NaCl-type barium telluride, at p = 1 GPa by PET-OMAD-S+D3(BJ) (machine-learned potential) → mean lattice thermal conductivity at 300 K 10.81 W/(m K), mean lattice thermal conductivity at 300 K with a single isotope of each element 11.04 W/(m K)
wurtzite aluminum arsenide, at p = 4 GPa by PET-OMat-S+D3(BJ) (machine-learned potential) → mean lattice thermal conductivity at 300 K 58.49 W/(m K), lattice thermal conductivity across the c axis at 300 K 55.83 W/(m K), lattice thermal conductivity along the c axis at 300 K 63.80 W/(m K), mean lattice thermal conductivity at 300 K with a single isotope of each element 58.49 W/(m K) [expt.: AlAs (F-43m) at ambient pressure: thermal conductivity 91 W/(m K) (300 K, handbook value); AlAs (sphalerite, F-43m) at ambient pressure: thermal conductivity 84 W/(m K) (300 K)]
orthorhombic Zn₃Se₂O (No. 36) by PET-MAD-S 1.6+D3(BJ) (machine-learned potential) → mean lattice thermal conductivity at 300 K 9.019 W/(m K), mean lattice thermal conductivity at 300 K with a single isotope of each element 9.450 W/(m K)
tetragonal CuRbO (No. 139) by PET-OMAD-S (machine-learned potential) → mean lattice thermal conductivity at 300 K 1.503 W/(m K), lattice thermal conductivity across the c axis at 300 K 1.518 W/(m K), lattice thermal conductivity along the c axis at 300 K 1.475 W/(m K), mean lattice thermal conductivity at 300 K with a single isotope of each element 1.507 W/(m K)
2H-WSe2 (P63/mmc) by PET-OMAD-S+D3(BJ) (machine-learned potential) → mean lattice thermal conductivity at 300 K 43.18 W/(m K), lattice thermal conductivity across the c axis at 300 K 61.92 W/(m K), lattice thermal conductivity along the c axis at 300 K 5.703 W/(m K), mean lattice thermal conductivity at 300 K with a single isotope of each element 47.53 W/(m K) [expt.: thermal conductivity 40 W/(m K) (in the basal plane, 295 K, time-domain thermoreflectance), thermal conductivity 2 W/(m K) (along c, bulk)]
orthorhombic Al₃GaP₂As₂ (No. 38) by PET-OMat-S (machine-learned potential) → mean lattice thermal conductivity at 300 K 34.86 W/(m K), mean lattice thermal conductivity at 300 K with a single isotope of each element 35.41 W/(m K)
ScAlN2 (R3m) by PET-MAD-S 1.6 (machine-learned potential) → mean lattice thermal conductivity at 300 K 75.30 W/(m K), lattice thermal conductivity across the c axis at 300 K 87.03 W/(m K), lattice thermal conductivity along the c axis at 300 K 51.84 W/(m K), mean lattice thermal conductivity at 300 K with a single isotope of each element 75.35 W/(m K)
alpha-tin monosulfide, (100) in-plane biaxial strain of -1% by PET-OMAD-S (machine-learned potential) (remark: doubtful: it relaxed to a cell whose proportions differ from the given one's by over 8%) → mean lattice thermal conductivity at 300 K 1.921 W/(m K), mean lattice thermal conductivity at 300 K with a single isotope of each element 1.939 W/(m K) [expt.: unstrained SnS (Pnma): thermal conductivity 2.42 W/(m K) (single crystal, 300 K, light flash and DSC)]